DFT results

compound; symmetry; case; theory; result; measured
LaNdAl2O6; R32; temperature: 300; DFT-r2SCAN; lattice thermal conductivity along c at 300 K by the Boltzmann equation in r2SCAN 8.43 W/(m K); -
HfGe2N4; P-3m1, #164; temperature: 300; r2SCAN+rVV10; lattice thermal conductivity along c at 300 K by the Boltzmann equation in r2SCAN 8.55 W/(m K); -
Ga4Ge3O12; C2/m, #12; temperature: 300; DFT-r2SCAN; lattice thermal conductivity along c at 300 K by the Boltzmann equation in r2SCAN 11.18 W/(m K); -
Tl2CuCdScTe4; P3m1, #156; temperature: 300; DFT-r2SCAN; lattice thermal conductivity along c at 300 K by the Boltzmann equation in r2SCAN 0.25 W/(m K); -
AlBN2; I-42d; temperature: 300, grain: 20; DFT-r2SCAN; lattice thermal conductivity along c at 300 K by the Boltzmann equation in r2SCAN 99.39 W/(m K); -
Nd2Sn2O7; Fd-3m, #227; temperature: 300, grain: 20; DFT-r2SCAN; lattice thermal conductivity along c at 300 K by the Boltzmann equation in r2SCAN 5.77 W/(m K); -
Cu3VSe4; P-43m; temperature: 300; DFT-r2SCAN; lattice thermal conductivity along c at 300 K by the Boltzmann equation in r2SCAN 7.34 W/(m K); thermal conductivity 7.07 W/(m K) (polycrystal, 99% dense, 323 K, less the electrons' part, laser flash with Dulong-Petit heat capacity)
Be3Sn2P4Se; I-4m2; temperature: 300, grain: 20; DFT-r2SCAN; lattice thermal conductivity along c at 300 K by the Boltzmann equation in r2SCAN 17.25 W/(m K); -
β-Zn3(PO4)2; P21/c; temperature: 300; DFT-r2SCAN; lattice thermal conductivity along c at 300 K by the Boltzmann equation in r2SCAN 1.60 W/(m K); -
MgAl2SiP4; I-4, #82; temperature: 300; r2SCAN+rVV10; lattice thermal conductivity along c at 300 K by the Boltzmann equation in r2SCAN 38.94 W/(m K); -
ordered CdSe0.5S0.5; I-42d, #122; temperature: 300, grain: 50; DFT-r2SCAN; "lattice thermal conductivity along c at 300 K by the Boltzmann equation in r2SCAN 7.97 W/(m K); share of the lattice thermal conductivity in r2SCAN at 300 K that is left in grains of 50 nm 29 %"; -
ordered Ge0.5Si0.5O2; Cmmm, #65; temperature: 300; DFT-r2SCAN; lattice thermal conductivity along c at 300 K by the Boltzmann equation in r2SCAN 68.51 W/(m K); -
AlN; Fm-3m, #225; temperature: 300, grain: 20; DFT-r2SCAN; lattice thermal conductivity along c at 300 K by the Boltzmann equation in r2SCAN 75.25 W/(m K); AlN (P63mc): thermal conductivity 260 W/(m K) (ceramic, >99.8% purity)
pyrite-type CdSe2; -; temperature: 300; r2SCAN+rVV10; lattice thermal conductivity along c at 300 K by the Boltzmann equation in r2SCAN 1.70 W/(m K); -
Cs2CuNbTe4; Fddd, #70; temperature: 300; DFT-r2SCAN; lattice thermal conductivity along c at 300 K by the Boltzmann equation in r2SCAN 0.17 W/(m K); -
LuCuO2; R-3m, #166; temperature: 300; DFT-r2SCAN; "lattice thermal conductivity along c at 300 K by the Boltzmann equation in r2SCAN 22.73 W/(m K); rise in the lattice thermal conductivity in r2SCAN at 300 K with one isotope of each element 1.0 %"; -
CsAlSeS; Cc, #9; temperature: 300; DFT-r2SCAN; lattice thermal conductivity along c at 300 K by the Boltzmann equation in r2SCAN 2.15 W/(m K); -
PbHf(BO3)2; R-3, #148; temperature: 300; DFT-r2SCAN; lattice thermal conductivity along c at 300 K by the Boltzmann equation in r2SCAN 1.89 W/(m K); -
MgPt3O6; Cmmm, #65; temperature: 300; DFT-r2SCAN; lattice thermal conductivity along c at 300 K by the Boltzmann equation in r2SCAN 37.49 W/(m K); -
zinc blende RuC; -; temperature: 300; DFT-r2SCAN; "lattice thermal conductivity along c at 300 K by the Boltzmann equation in r2SCAN 133.06 W/(m K); rise in the lattice thermal conductivity in r2SCAN at 300 K with one isotope of each element 26.5 %"; -
GaGeCN; R3m, #160; temperature: 300; DFT-r2SCAN; lattice thermal conductivity along c at 300 K by the Boltzmann equation in r2SCAN 150.52 W/(m K); -
Mg2GeO4; Fd-3m, #227; temperature: 300, grain: 20; DFT-r2SCAN; lattice thermal conductivity along c at 300 K by the Boltzmann equation in r2SCAN 33.72 W/(m K); -
NaInSnP2; R3m, #160; temperature: 300; r2SCAN+rVV10; lattice thermal conductivity along c at 300 K by the Boltzmann equation in r2SCAN 1.88 W/(m K); -
MgSb2; I4122, #98; temperature: 300; r2SCAN+rVV10; lattice thermal conductivity along c at 300 K by the Boltzmann equation in r2SCAN 4.22 W/(m K); -